First-principles data

At the r2SCAN+rVV10 level, ammonium hexachloroplatinate [Fm-3m, no. 225] shows a magnetic moment of 0.00 μB/atom. At the r2SCAN+rVV10 level, the (0001) face of tetradymite (Bi14Te13S8) shows a surface energy of 0.14 J/m2. At the r2SCAN meta-GGA level, CaB2C6 [Cccm, no. 66] shows a volume of 11.5 Å³/atom. According to r2SCAN+rVV10, Ge3Sb4O12 [I-43d, no. 220] has a density of 5.23 g/cm³, an energy above competing phases of 29 meV/atom and a cohesive energy of 4.66 eV/atom. At the r2SCAN meta-GGA level, Sr3Lu4O9 [R3, no. 146] shows a volume of 15.3 Å³/atom. At the r2SCANh level, Sr7CaTa16O48 [Cm, no. 8] shows a theoretical band gap with spin-orbit coupling of 4.74 eV, a density of 7.65 g/cm³ and an energy above competing phases of 2 meV/atom. According to HSE06 hybrid DFT, AlGeTe [R-3m, no. 166] has a theoretical least direct gap of 1.26 eV and a theoretical band gap with spin-orbit coupling of 1.19 eV. According to r2SCAN meta-GGA, PtGeSe [Pca2_1, no. 29] has a formation energy of -0.62 eV/atom. According to r2SCAN meta-GGA, Zr2ZnGa2 [P4/mbm, no. 127] has a density of 7.10 g/cm³, an energy above competing phases of 56 meV/atom, a cohesive energy of 4.28 eV/atom and a states at Fermi level of 0.42 per eV per atom. According to r2SCAN+U, MnB2O4 [Pbcn, no. 60] has a largest atomic moment of 4.19 μB, a magnetisation of 0.00 T and a lead of parallel spins over the best other order of -1 meV per magnetic atom. At the r2SCAN+rVV10 level, HfZr2N2H [P-3m1, no. 164] shows a formation energy of -1.51 eV/atom. According to r2SCAN meta-GGA, the MnP-type platinum silicide (101) surface has an adsorption energy of whole H2S in r2SCAN of -0.81 eV. According to DFT (PBEsol), the Zr6Cu7Zn16 (311) surface [Fm-3m, no. 225] has a surface energy of 1.84 J/m2. At the r2SCAN+U level, NdVO3 [P2_1/m, no. 11] shows a bulk modulus of 186 GPa. At the r2SCAN meta-GGA level, S_i in PrMg5 [P6/mmm, no. 191] (remark: 4f moments left out) shows a binding energy of one added S atom of 2.51 eV, a volume that one added S atom takes up of 12.9 Å³ and a change of the cell's net moment with one S atom added of 0.00 μB. According to r2SCAN+rVV10, Zn2SnGeAs4 [I-4] has an elongation of the equilibrium shape of 1.041, a flatness of the equilibrium shape of 1, a share of the equilibrium shape on its main form of face of 30 %, a mean surface energy of the equilibrium shape of 0.86 J/m², a formation energy of a 5 nm particle of -0.069 eV per atom and a sphericity of the equilibrium shape of 0.97. According to vdW-DF-cx, Ge3As2Te6 [R-3m] has a formation energy of -0.05 eV/atom. When ZnS (F-43m) is measured, the band gap is 3.54 eV (β, 300 K) and the band gap is 3.66 eV (β). According to QSGW with the vertex, zinc-blende ZnS [F-43m, no. 216] has a band gap by QSGW with the vertex of 3.82 eV and a least direct gap by QSGW with the vertex of 3.82 eV. According to HSE06 hybrid DFT, Cd4SeS3 [Pmn2_1, no. 31] has a theoretical band gap of 2.04 eV. At the r2SCAN meta-GGA level, In2Se2S [Cc, no. 9] shows a shear modulus of 13 GPa and a Young's modulus of 34 GPa. At the r2SCAN meta-GGA level, Ca3Tl2Ge3 [Pnma, no. 62] shows a formation energy of -0.45 eV/atom. According to r2SCAN meta-GGA, neutral V_Ni in Nd3Ni6Ga2 [Im-3m, no. 229] (in the nickel-rich limit) has a formation energy of 1.10 eV. At the r2SCAN meta-GGA level, the (112) surface of PrPaO4 [I41/amd] shows a surface energy of 0.82 J/m2. At the r2SCAN meta-GGA level, SrIr2P2 [P3_221, no. 154] shows a density of 9.55 g/cm³, an energy above competing phases of -101 meV/atom and a cohesive energy of 5.59 eV/atom. According to r2SCAN meta-GGA, the Zr2TiSiO8 (10-1) surface [P2, no. 3] has an adsorption energy of NH3 on a metal or metalloid ion of -1.59 eV. At the an estimate of Ce³⁺'s light (PBEsol ΔSCF and a learned potential's force constants) level, NaBaGaS3 [Pnma, no. 62] shows an estimated Stokes shift of Ce³⁺ of 0.39 eV and an estimated width of each of Ce³⁺'s two emission bands at 300 K of 243 meV. According to r2SCAN, against HSE06's band edges, Cr_Al in YAl3N4 [Cm, no. 8] has a defect's donor level, below the conduction-band bottom of 1.59 eV, a defect's acceptor level, above the valence-band top of 3.19 eV and a defect's deepest level, from the nearer band edge of 1.59 eV. According to r2SCAN meta-GGA, Tl2P2S6 [Immm, no. 71] has a magnetic moment of 0.00 μB/atom. According to r2SCAN meta-GGA, Zr2RhCu [Fm-3m, no. 225] has a magnetic moment of 0.00 μB/atom. According to r2SCAN meta-GGA, the ZrCuSiAs-type LaZnAsO (102) surface [P4/nmm, no. 129] has a surface energy of 0.67 J/m2. At the HSE06 hybrid DFT level, LiMgAlH6 [P321, no. 150] shows a theoretical band gap of 4.53 eV. According to r2SCAN meta-GGA, the BaRh2Si9 (010) surface [C2/c, no. 15] has a surface energy of 1.09 J/m2.